Calculated properties

- ScYAlN3 in P3m1, trigonal: r2SCAN+rVV10 harmonic mean of the directional hole effective masses 0.430 m_0
- L11 PtCu in R-3m: DFT-r2SCAN D(E) averaged from about 0.2 eV below to about 0.2 eV above EF 0.377 states/eV per atom, Fermi velocity averaged over the Fermi surface 8.220 10⁵ m/s
- ordered ZnS0.5Te0.5 in P-4m2, tetragonal: DFT-PBEsol average volume per atom 23.3 A^3/atom
- AgAuSn in R3m, rhombohedral: PET-MAD-S 1.6 (machine-learned potential) softest optical mode frequency at q = 0 (negative if unstable) 61.25 cm^-1
- ordered Hf0.5Zr0.5N in P4/nmm, tetragonal: DFT-r2SCAN ΔHf -1.91 eV per atom
- TaVC2 in P-6m2, hexagonal: DFT-PBE D(E) averaged from about 0.2 eV below to about 0.2 eV above EF 0.578 states/eV per atom, Fermi velocity averaged over the Fermi surface 4.401 10⁵ m/s
- ordered Ge0.5Si0.5C in R3m, rhombohedral, under biaxial strain of +1% in the (0001) plane: MS2 calculated band gap 0.70 eV
- aluminium antimonide (AlSb) in F-43m, cubic, -1.5% uniaxial strain parallel to [110]: MACE-MPA-0 (machine-learned potential) elastic strain energy 1.459 meV atom⁻¹, stress along the uniaxial loading direction (positive for tension) -1.043 GPa
- ordered Sc0.5Al0.5N in R-3m, rhombohedral, under biaxial strain of -1.6% in the (0001) plane: DFT (LDA) average volume per atom 9.2 A^3/atom
- B1 cadmium(II) oxide: DFT (LDA) average volume per atom 12.4 A^3/atom; vs observed: volume 12.95 Å³/atom (diffraction)
- trinickel carbide (Ni3C) in P6_322, hexagonal: DFT-PBE D(E) averaged from about 0.2 eV below to about 0.2 eV above EF 0.662 states/eV per atom
- CoNi3Al4 in Im-3m: DFT-PBEsol (remark: doubtful) largest atomic spin magnetic moment 0.553 Bohr magnetons